1. BaMgSbH (space group P4/nmm): HSE06 average electron effective mass 0.42 mₑ
2. Hg5ZnSeSTe4 (space group #156), 1/1 SL: SevenNet-0 (machine-learned potential) average volume per atom 33.0 A^3/atom
3. TiNi2Pt2 (space group #10), 1/1 SL: PBEsol near-Fermi-level density of states (DOS, window half-width ≈ 0.4 eV) 1.323 states/eV per atom, spin polarization near the Fermi level -14.53 %, max. atomic spin moment ms 0.437 μB
4. SrInBi2 (space group P4/mmm): mTASK near-Fermi-level density of states (DOS, window half-width ≈ 0.4 eV) 0.340 states/eV per atom
5. Ca2Co2SnSi (space group #99), 1/1 SL: PBEsol formation energy from the elements -0.44 eV per atom
6. Cd4MgHgSe4Te2 (space group #31), 2/2 SL: PBEsol directional harmonic mean hole mass ⟨1/mh*⟩⁻¹ 0.122 mₑ
7. Sc2Ru3Co (space group #166): r2SCAN near-Fermi-level density of states (DOS, window half-width ≈ 0.4 eV) 0.836 states/eV per atom, spin polarization near the Fermi level -17.67 %, max. atomic spin moment ms 1.456 μB
8. Ru2Al3 (space group #139): LAK near-Fermi-level density of states (DOS, window half-width ≈ 0.4 eV) 0.268 states/eV per atom
9. MnCo2Ge (space group Fm-3m): PET-OMat-S (machine-learned potential) average volume per atom 11.8 A^3/atom
10. aluminium monoselenide (space group #225): r2SCAN formation energy from the elements -0.45 eV per atom
11. TiPtPdAu (space group #119): EAM (force field) Hill shear modulus 33.47 GPa, VRH-averaged elastic modulus E 94.29 GPa, elastic tensor component C11 192.6 GPa, elastic tensor component C12 148.1 GPa, elastic tensor component C13 169.5 GPa, elastic tensor component C33 210.1 GPa
12. TiZnGa (space group #194): PBEsol average volume per atom 14.8 A^3/atom
13. Co2FeAl (space group #225): PBEsol formation energy from the elements -0.35 eV per atom [measured: Co2FeAl (alloy, Pm-3m): formation enthalpy -90 kJ/mol, or -0.2332 eV/atom (298 K, high-temperature direct synthesis calorimetry)]
14. TaNi3AlGa (space group #47), 2/2 SL: PBEsol formation energy from the elements -0.45 eV per atom
15. HfMn4Zn (space group F-43m): SevenNet-l3i5 (machine-learned potential) aggregate compressional wave velocity VP 4.452 km/s, transverse sound velocity vt of the polycrystalline aggregate 2.275 km/s, θD from elastic constants 322.9 K
16. Rb2Cd2SbBi (space group #99): PET-OMat-S (machine-learned potential) average volume per atom 36.8 A^3/atom
17. Rh6IrPt (space group #123), 1/1 SL: HSE06 calculated energy gap 0.00 eV
18. LaCmBr3Cl3 (space group #174), 1/1 SL: PBEsol+SOC total magnetic moment per atom 0.83 μ_B/atom
19. Ag2B (space group P63/mmc): PET-OMat-S (machine-learned potential) average volume per atom 14.4 A^3/atom
20. CoPt2Al2 (space group #44): TPSS near-Fermi-level density of states (DOS, window half-width ≈ 0.4 eV) 0.690 states/eV per atom
21. Cr6CoRh (space group #200), 1/1 SL: r2SCAN crystal density 8.436 g/cc, a-axis lattice constant 4.535 Å, mean nearest-neighbour (NN) distance of rhodium for a coordination number of 12 2.573 Å
22. TiNbPt2Si2 (space group #14), 2/2 SL: PET-OMat-S (machine-learned potential) Hill shear modulus 87.89 GPa, VRH-averaged elastic modulus E 230.3 GPa, Voigt-Reuss-Hill Poisson ratio ν_VRH 0.310, aggregate compressional wave velocity VP 5.459 km/s, transverse sound velocity vt of the polycrystalline aggregate 2.865 km/s, θD from elastic constants 385.3 K
23. TaTiRu2 (space group #49), 2/2 SL: PET-MAD-S 1.6 (machine-learned potential) incompressibility 169 GPa
24. FrCdAs (space group #187): r2SCAN+SOC formation energy from the elements -0.49 eV per atom
25. Y2Fe2In (space group Cmmm): PBEsol formation energy from the elements -0.24 eV per atom
26. Na2SrS2 (space group #164): r2SCAN average volume per atom 24.6 A^3/atom
27. ScAuCd (space group P4/mmm): PET-OMat-S (machine-learned potential) average volume per atom 20.1 A^3/atom
28. Ag3Pt (space group Pm-3m): HSE06 (remark: doubtful) near-Fermi-level density of states (DOS, window half-width ≈ 0.4 eV) 0.227 states/eV per atom
29. Ti2AgAu (space group #25), 3/3 SL: PBEsol+SOC (remark: doubtful: the result may owe much to the strain of another method's geometry) max. atomic spin moment ms 0.771 μB
30. TaNb3Co2Ni2 (space group I4mm), 1 + 1 superlattice: HSE06 calculated energy gap 0.00 eV
31. TlInSb4 (space group #191), 1/1 SL: LDA calculated energy gap 0.00 eV
32. Ta2CSeTe, sheet, two layers, parallel, Te over C: OFR2 (remark: doubtful) electron work function 4.96 eV